First-principles data

When KCa4AsO3 (P-6m2) is calculated with PBE0@PBE, the calculated smallest direct gap is 3.003 eV.

We ran PBE+D3(BJ) on boehmite (HAlO2) (Cmc2_1) (+1.6% biaxial (010) strain at constant perpendicular cell length) (remark: without LO-TO splitting) and found that its highest phonon wavenumber at q = 0 (without LO–TO splitting) is 3123 1/cm. As measured, unstrained HAlO2 (boehmite, orthorhombic, Cmc21) has a highest zone-centre phonon of 3290 cm⁻¹ (powder, 300 K, FTIR).

When Mn2GaAlGe2 (P4mm) is calculated with DFT (PBEsol), the D(EF) is 0.637 states/eV per atom, the electron spin polarization in an energy window around EF is -68.91 % and the largest atomic spin magnetic moment is 1.716 μB.

When CoRhNiAl3 (P3m1) is calculated with SevenNet-0 (machine-learned potential), the bulk elastic modulus is 168 GPa.

When Hf5ZrN6 (P-6m2) (-3.6% biaxial strain parallel to (11-20)) is calculated with RPBE, the electronic DOS in a window of about ±0.4 eV centered on the Fermi energy is 0.210 states/eV per atom.

We ran DFT (LDA) on CdZnO2 (P-4m2) (remark: doubtful) and found that its unit-cell edge length a is 3.320 angstrom.

When PtAu (R-3m) is calculated with SevenNet-l3i5 (machine-learned potential), the average volume per atom is 16.8 Å3/atom.

When InGa2Al2As5 (Cm) is calculated with DFT (PBE), the unit-cell edge length a is 13.66 angstrom, the b-axis length is 4.123 angstrom, the c is 10.11 angstrom, the ρ is 4.574 g/cm^3, the mean nearest-neighbour distance is 2.500 angstrom and the lattice angle β of the conventional cell is 119.4 deg.